FeB-type hafnium monosilicide; r2SCAN+rVV10; atomic volume: 16.8 Å^3/atom; vs observed: volume 16.97 Å³/atom (diffraction)
ErPO4 (I41/amd); r2SCAN+D3; atomic volume: 11.5 Å^3/atom; vs observed: volume 11.73 Å³/atom (diffraction)
rock-salt VO (Fm-3m); BEEF-vdW; atomic volume: 9.9 Å^3/atom; vs observed: volume 8.57 Å³/atom (diffraction)
α-NaVO3 (C2/c); DFT (r2SCAN); atomic volume: 14.0 Å^3/atom; vs observed: NaVO3 (Cc): volume 13.74 Å³/atom (diffraction)